With DFT-PBEsol, we obtain for HfTiSi4 [Amm2] a V/N of 15 Å³ per atom.
Calculations on TaNbO5 [P1] with r²SCAN+D3(BJ)-ATM yield a V/N of 13 Å³ per atom.
Calculations on BaMnSb2 [I4/mmm] (at 2 GPa) with DFT-r2SCAN yield a V/N of 30 Å³ per atom. In experiments on BaMnSb2 (I4/mmm) at ambient pressure, the volume is 31.22 Å³/atom (diffraction).
Calculations on hexagonal-diamond Ge [P63/mmc] (-1.5% uniaxial strain along [11-20]) with DFT-PBEsol yield a V/N of 23 Å³ per atom. Experiment gives unstrained Ge (Fd-3m) a volume of 22.63 Å³/atom (diffraction).